PET-OMat-S (machine-learned potential) run on Ga6HfSc (#123) finished: enthalpy of formation = -0.43 eV per atom
r2SCAN meta-GGA run on InGa2AlP4 (I-4) finished: enthalpy of formation = -0.53 eV per atom
DFT (PBEsol) run on MgZn4S4Se (Imm2) finished: enthalpy of formation = -0.91 eV per atom
AM05 run on CuIn2 (#123) finished: enthalpy of formation = 0.08 eV per atom
DFT-LDA run on NRuTa (#129) finished: enthalpy of formation = -0.83 eV per atom
r2SCAN meta-GGA run on AlGeY (#63) finished: enthalpy of formation = -0.61 eV per atom
r2SCAN+D3(BJ) run on BaGeIn (#12) (remark: doubtful: it includes the strain energy of another functional's geometry) finished: enthalpy of formation = -0.65 eV per atom
r2SCAN meta-GGA run on BeTe2Zn (#122) finished: enthalpy of formation = -0.51 eV per atom
MS-B86bl run on Ni2CuAl (P4/mmm) finished: enthalpy of formation = -0.42 eV per atom [measured: Ni2CuAl (alloy, Pm-3m): formation enthalpy = -155.6 kJ/mol (high-temperature direct reaction calorimetry)]
DFT-LDA run on iridium(VI) oxide (IrO3) (#167) (remark: doubtful: it includes the strain energy of another functional's geometry) finished: enthalpy of formation = -0.97 eV per atom
r2SCAN meta-GGA run on GaMoNbTi (#99) finished: enthalpy of formation = -0.36 eV per atom
DFT-LDA run on CoS4Sb (#12) (remark: doubtful: it includes the strain energy of another functional's geometry) finished: enthalpy of formation = -0.41 eV per atom
WC run on In4N2PAs (P3m1) (remark: doubtful: it includes the strain energy of another functional's geometry) finished: enthalpy of formation = 0.09 eV per atom
RPA@r2SCAN run on HfMoPtTi (#99) finished: enthalpy of formation = -0.60 eV per atom
DFT (PBEsol) run on PdSe4Te (#12) (remark: doubtful: it includes the strain energy of another functional's geometry) finished: enthalpy of formation = -0.08 eV per atom
MACE-MPA-0 (machine-learned potential) run on Lu3MgO (#221) finished: enthalpy of formation = -1.25 eV per atom